Calculated properties

Formula; Symmetry; Case; Theory; Remark; Result; observed
tetragonal WSi₂; I4/mmm; tungsten-site molybdenum (Mo_W), 1/9 substitution; GGA-PBE; doubtful: it includes the strain energy of another functional's geometry; substitution energy -0.57 eV; -
Sr2AgO4; I4/mmm; (001) surface, 18.7 Å film; DFT-LDA; doubtful; average DOS within approximately ±0.2 eV of the Fermi level 0.182 states/eV per atom; -
Mn₂FeCo₂Ni₇; Pm; -; r2SCAN meta-GGA; -; "crystal density 8.611 g/cm3; average nearest-neighbor distance 2.475 angstrom; lattice parameter a 5.015 angstrom; cell length b 3.553 angstrom; lattice parameter c 7.912 angstrom; cell angle beta (conventional cell) 108.2 deg"; -
IrPtGeSi; Pmn21; -; r2SCAN meta-GGA; -; E_f -0.61 eV atom⁻¹; -
MgZnO₂(112̄0) surface; P3m1; 9.8 Å thick film; DFT-LDA; -; CBM depth below vacuum 4.05 eV; -
AlVC₂; P6₃mc; -; GGA-PBEsol; doubtful; mean clamped-ion dielectric constant 18.46; -
NiCuZn₂; Pmmm; neutral nickel vacancy (V_Ni), periodic cell with 32 atoms; GGA-PBEsol; -; average DOS within approximately ±0.4 eV of the Fermi level 0.382 states/eV per atom; -
WHfS₂Te₂; P6̄m2; -; PBE+D3(BJ); -; "lattice parameter a 3.265 angstrom; lattice parameter c 13.83 angstrom"; -
TiSnS₄; C2/m; -; r2SCAN meta-GGA; -; average DOS within approximately ±0.4 eV of the Fermi level 0.138 states/eV per atom; -
B1 BaS; -; -; GGA-PBE; -; volume 33.6 A^3/atom; volume 32.58 Å³/atom (diffraction)
Sn2SSe3; C2/m; sheet, 1 layer; PBE+D3(BJ); doubtful; CBM effective mass 0.33 m_0; -
epsilon-TaN; P6̄2m; neutral nitrogen vacancy (V_N), supercell of 36 atoms, under tantalum-rich conditions; PET-OMAD-S (machine-learned potential); -; ΔEf 0.44 eV; -
TiVO₄(010) surface; Cmmm; 6.5 Å thick film; RPBE; -; work function φ 4.98 eV; -
K4I2BrCl; I4/mmm; -; PBE0; doubtful: it includes the strain energy of another functional's geometry; excess enthalpy over a mechanical mixture of Im3̄m K₄Br₃Cl and Im3̄m K₄I₃Cl 9.771 meV/atom; -
Cs₃BrI₂(110) surface; P4/mmm; 12.5 Å thick film; DFT-LDA; -; theoretical band gap Eg 3.49 eV; -
layered perovskite Sr₂TiO₄(001) surface; -; 12.5 Å thick film; GGA-PBEsol; -; CBM depth below vacuum 2.09 eV; -
Li₄Mg₂AuGa(112̄0) surface; R3m; 4.6 Å thick film; RPBE+D3; doubtful; average DOS within approximately ±0.2 eV of the Fermi level 0.308 states/eV per atom; -
rutile HfO₂(001) surface; -; 14.6 Å thick film; GGA-PBE; -; surface energy γ 1.84 J m-2; -
Ga₂Al₂P₃As; Pm; gallium-site lead (Pb_Ga) (next to 2 As and 2 P), (100) biaxial strain ε = +3.6% ({0001} in hexagonal indices), 25% Pb substitution; DFT-LDA; -; theoretical HOMO-LUMO energy gap ΔEHL 0.000 eV; -
CoSn2; -; (101) film, about 8 Å thick, with Bi for the outermost Sn; GGA-PBEsol; -; work function φ 4.11 eV; -
corundum-type In₂O₃; R3̄c; neutral indium vacancy (V_In), periodic cell with 30 atoms; GGA-PBE; -; "total magnetization of the cell 3 μB; largest atomic spin magnetic moment 0.481 μB"; -
Ga₂Al₃P₃As₂; Imm2; -; GGA-PBE; -; "min. optical phonon freq. at Γ (imag. as negative) 81.03 1/cm; mean clamped-ion dielectric constant 9.789"; -
BaScO2I; C2/c; S substituting for I, 1 in 6; GGA-PBEsol; -; total magnetization of the cell 1 μB; -
ilmenite NiTiO₃; -; -; r2SCAN meta-GGA; not the ground state; "theoretical largest gap near EF 2.098 eV; theoretical HOMO-LUMO energy gap ΔEHL 2.098 eV"; -
NbCo2; I41/amd; -; GGA-PBE; -; "lattice parameter a 4.757 angstrom; lattice parameter c 6.727 angstrom; crystal density 9.196 g/cm3; average nearest-neighbor distance 2.515 angstrom; mean Nb–neighbor distance (16 nearest neighbors) 2.820 angstrom"; -
Fe₃CoB₂(110) surface; Fmm2; 3.5 Å thick film; r2SCAN meta-GGA; doubtful: it includes the strain energy of another functional's geometry; surface energy γ 2.61 J m-2; -
Hf₄CN₂; I4/mmm; neutral carbon vacancy (V_C), periodic cell with 35 atoms; r2SCAN meta-GGA; -; average DOS within approximately ±0.4 eV of the Fermi level 0.443 states/eV per atom; -
MgMn₄O₆; P1̄; manganese-site ruthenium (Ru_Mn) (site 1 of 2), 1/12 substitution; GGA-PBEsol; -; substitution energy 2.58 eV; -
InSbSTe2; R3m; -; PET-OMat-S+D3(BJ) (machine-learned potential); doubtful: the cell is unstable against strain in DFT; C44 9.00 GPa; -
SiGe; P3m1; germanium-site tin (Sn_Ge) (site 2 of 6), 1/18 substitution; DFT-LDA; -; "lattice parameter a 3.892 angstrom; lattice parameter c 19.31 angstrom; mean dopant-site bond length (CN = 4) 2.529 angstrom; relative change in mean atomic volume 1.383 %"; -
Sc₂InAlO₆; R3; scandium-site tin (Sn_Sc) (site 2 of 2), 1/8 substitution; DFT-LDA; -; "total magnetization of the cell 0.926 μB; largest atomic spin magnetic moment 0.516 μB"; -
Mg₄InSb; R3̄m; neutral magnesium on the indium site (Mg_In), 24-atom supercell, referenced to the pure elements; PET-OMat-S (machine-learned potential); -; ΔEf 1.19 eV; -